Sc4Ir3Zn (space group I4/mmm), (105) surface / DFT-r2SCAN / work function 3.4 eV
rubidium iron platinum fluoride (Rb₁₆Fe₁₅PtF₄₈) (space group Fmmm, no. 69) / r²SCAN+U / density 4.68 g/cm³ / energy above competing phases 45 meV/atom
scandium zirconium antimonide (ScZr₂Sb) (space group P4₂/mmc, no. 131) / r²SCAN+rVV10 / volume 22 Å³/atom
potassium copper hafnium sulfide (KCuHfS₃) (space group Cmcm, no. 63) / DFT-r2SCAN / bulk modulus 45 GPa
Ag₂₄OsP₇Te₃₂ (space group P1, no. 1) / r²SCAN+rVV10 / formation energy 0.1 eV/atom
N₂SiTi₄ (space group Cmcm, no. 63) / r²SCANh / formation energy -1.5 eV/atom
intermetallic ZrCuSn (space group Pnma, no. 62), (101) surface plane / RPBE / adsorption energy of H by RPBE -0.763 eV / adsorption energy of CO by RPBE -1.90 eV / adsorption energy of H less that of CO by RPBE 1.14 eV
NiGaGe (space group F-43m) / DFT-r2SCAN / shear modulus 43 GPa / Young's modulus 116 GPa
CuPt-ordered AlAs₂Ga, temperature: 300, carriers: electrons, doping: 19 / AMSET in r²SCAN with spin-orbit coupling / mobility of electrons at 300 K by AMSET 3002 cm²/(V s) / Seebeck coefficient with 10¹⁹ electrons per cm³ at 300 K by AMSET -77 μV/K / peak power factor with electrons at 300 K by AMSET 10.7 μW/(cm K²)
As₃Sb₄ (space group R3̄m, no. 166), spin polarization neglected / r²SCAN+rVV10 / formation energy 0.1 eV/atom
Gd2Co2In (space group Cmmm) / DFT-r2SCAN / largest atomic moment 7.26 μB / magnetisation 1.37 T / size of the spin polarisation at Fermi level 3 % / lead of parallel spins over the best other order -98 meV per magnetic atom
cuspidine-type Ga₂Gd₄O₉, pH: 7 / a Pourbaix diagram (r²SCAN, with tabulated energies of ions and oxides) / driving force to decompose in water at pH 7 and 1.23 V 0.17 eV per atom / share of its atoms other than O and H that dissolve or leave as gas at pH 7 and 1.23 V 67 % / volume of the solids with oxygen that it turns into at pH 7 and 1.23 V, over its own 0.2